Calculated properties

formula; space group; system; experiment; functional; result
rock-salt AgBr; -; -; volume 24.07 Å³/atom (diffraction); PBE+D3(BJ); volume 24.0 Å³/atom
rhombohedral AlBN2; R3m; ε_biax = -2% in the (11-20) plane; -; GW (G0W0@PBE); calculated band gap 4.55 eV
antifluorite Li2S; Fm-3m; -3% uniaxial strain along [111], other dimensions held; -; GW (G0W0@PBE); calculated smallest direct gap 6.202 eV
Zr2AlN MAX phase; -; -; -; DFT (r2SCAN); energy of formation -1.21 eV/atom